DFT results

r2SCAN+D3(BJ)+SOC run on MgZr2Pt9 in P4/mmm, +2% biaxial strain in the (110) plane finished: density of states within about 0.4 eV of the Fermi level = 0.537 states/eV per atom
TASK run on orthorhombic URe2, (001) plane strained biaxially by +2% finished: density of states within about 0.4 eV of the Fermi level = 1.419 states/eV per atom
DFT (PBEsol) run on MoRuIrO6 in P-3m1, pressurized to 2 GPa finished: density of states within about 0.4 eV of the Fermi level = 0.354 states/eV per atom, spin polarisation near the Fermi level = -23.96 %
MGGAC run on Hf2Zr2NbS10 in P3m1, +0.5% biaxial strain in the (0001) plane finished: density of states within about 0.4 eV of the Fermi level = 0.182 states/eV per atom
r2SCAN-L run on InGaSe2 in R-3m finished: density of states within about 0.4 eV of the Fermi level = 0.212 states/eV per atom
DFT (PBEsol) run on NiSbO2 in C222_1, alternating spin-up and spin-down (100) planes finished: density of states within about 0.4 eV of the Fermi level = 0.255 states/eV per atom, largest spin moment on one atom = 0.853 μB, energy relative to the ferromagnetic start = 12.54 meV per Ni atom
DFT-LDA run on Cu3Co4Ni5 in Pmm2, at 20 GPa finished: density of states within about 0.4 eV of the Fermi level = 1.310 states/eV per atom, spin polarisation near the Fermi level = -55.93 %, largest spin moment on one atom = 1.602 μB
optB86b-vdW run on Ta3CuAu2Zn6 in Cmmm finished: density of states within about 0.4 eV of the Fermi level = 0.376 states/eV per atom
optB88-vdW run on PdPt3Se8 in R-3, +2.4% biaxial strain in the (0001) plane finished: density of states within about 0.4 eV of the Fermi level = 0.645 states/eV per atom
PBEsol+SOC run on TaMn2In in P4/mmm, alternating spin-up and spin-down (110) planes finished: density of states within about 0.4 eV of the Fermi level = 0.941 states/eV per atom, largest spin moment on one atom = 1.216 μB, largest orbital moment on one atom, in size = 0.000 μB, energy relative to the ferromagnetic start = 29.67 meV per Mn atom
HSE06 hybrid DFT run on Mn9Cd3CN2 in P-3m1 finished: density of states within about 0.4 eV of the Fermi level = 0.221 states/eV per atom, spin polarisation near the Fermi level = -33.28 %, largest spin moment on one atom = 3.673 μB
HSE06 hybrid DFT run on Y5HfN6 in C2/m, pressurized to 5 GPa finished: density of states within about 0.4 eV of the Fermi level = 0.106 states/eV per atom
DFT (PBEsol) run on Fe6Cu3PdMn2 in P4/mmm (remark: doubtful) finished: density of states within about 0.4 eV of the Fermi level = 0.979 states/eV per atom, spin polarisation near the Fermi level = -24.35 %, largest spin moment on one atom = 2.714 μB
r2SCAN meta-GGA run on FeNbF6 in Fm-3m, spins ferromagnetic finished: density of states within about 0.4 eV of the Fermi level = 0.587 states/eV per atom, spin polarisation near the Fermi level = -100 %, largest spin moment on one atom = 3.732 μB
HSE06 hybrid DFT run on Sc6PBi5 in C2/m finished: density of states within about 0.4 eV of the Fermi level = 0.151 states/eV per atom
r2SCAN+D3(BJ) run on Ti3ZrS3Se5 in Cm finished: density of states within about 0.4 eV of the Fermi level = 0.234 states/eV per atom
rev-vdW-DF2 run on MnPd5As in P4/mmm, ++− spin pattern finished: density of states within about 0.4 eV of the Fermi level = 0.427 states/eV per atom, spin polarisation near the Fermi level = 10.47 %, largest spin moment on one atom = 4.008 μB
r2SCAN meta-GGA run on MnB2 in P6/mmm, -1.2% strain applied along the [0001] axis finished: density of states within about 0.4 eV of the Fermi level = 0.141 states/eV per atom, largest spin moment on one atom = 2.949 μB, orbital moment of the most magnetic element = 0.005 μB, energy relative to the unstrained cell = 1.057 meV/atom, uniaxial stress, positive in tension = -3.665 GPa [measured: unstrained MnB2 (P6/mmm): ordered moment = 2.6 μB (powder, for Mn, neutron diffraction)]
PBEsol+SOC run on Pd3NiAu2 in P4/mmm, magnetic ordering: ferromagnetic finished: density of states within about 0.4 eV of the Fermi level = 1.038 states/eV per atom, largest spin moment on one atom = 0.828 μB, largest orbital moment on one atom, in size = 0.100 μB
HSE06 hybrid DFT run on W3PtS6Se2 in P3m1, on the lattice of Zr3PtS6Se2 finished: density of states within about 0.4 eV of the Fermi level = 0.324 states/eV per atom
PBEsol+SOC run on MnPd2 in Fmmm finished: density of states within about 0.4 eV of the Fermi level = 0.597 states/eV per atom, largest spin moment on one atom = 3.613 μB, largest orbital moment on one atom, in size = 0.015 μB [measured: MnPd2 (orthorhombic, Pnma): ordered moment = 4 μB (powder, for Mn, sample with 32 at% Mn, neutron diffraction)]
AM05 run on Ba2Mg4Ni2ZnCd in P4mm (remark: doubtful) finished: density of states within about 0.4 eV of the Fermi level = 0.663 states/eV per atom
WC run on Ni3Cd in I4/mmm, magnetic ordering: ferromagnetic finished: density of states within about 0.4 eV of the Fermi level = 1.317 states/eV per atom, spin polarisation near the Fermi level = -30.89 %, largest spin moment on one atom = 0.329 μB
r2SCAN meta-GGA run on Cr6FeCoB4 in Amm2 finished: density of states within about 0.4 eV of the Fermi level = 0.708 states/eV per atom
BEEF-vdW run on Ti3VS3Se5 in P3m1 finished: density of states within about 0.4 eV of the Fermi level = 0.481 states/eV per atom, spin polarisation near the Fermi level = -5.82 %, largest spin moment on one atom = 1.023 μB
N12 run on Y5Ti3N8 in R-3m, +1.6% uniaxial strain along [1-100], other dimensions held finished: density of states within about 0.4 eV of the Fermi level = 0.291 states/eV per atom, energy relative to the unstrained cell = 3.356 meV/atom, uniaxial stress, positive in tension = 5.812 GPa
DFT (PBEsol) run on Ti2CrIr2CuGa2 in Fmm2 finished: density of states within about 0.4 eV of the Fermi level = 0.621 states/eV per atom, spin polarisation near the Fermi level = -34.34 %, largest spin moment on one atom = 0.881 μB, energy relative to the P-4m2 order with 100% unlike pairs = 71.18 meV/atom
r2SCAN-L run on Ba3RuS6 in R-3c finished: density of states within about 0.4 eV of the Fermi level = 0.912 states/eV per atom
HSEsol run on TaSe5 in Cmcm, (100) plane strained biaxially by -0.5% finished: density of states within about 0.4 eV of the Fermi level = 0.269 states/eV per atom
r2SCAN meta-GGA run on Ag2SnBiTe4 in Imma, Imma-type order, 46% pairs of dissimilar atoms finished: density of states within about 0.4 eV of the Fermi level = 0.272 states/eV per atom, energy relative to the P2/m order = 1.723 meV/atom
DFT (PBEsol) run on NbCoGe in Pnma, at the lattice parameters of MnCoGe finished: density of states within about 0.4 eV of the Fermi level = 0.641 states/eV per atom
r2SCAN+rVV10 run on Ta2NbReSe8 in Pmm2 finished: density of states within about 0.4 eV of the Fermi level = 0.364 states/eV per atom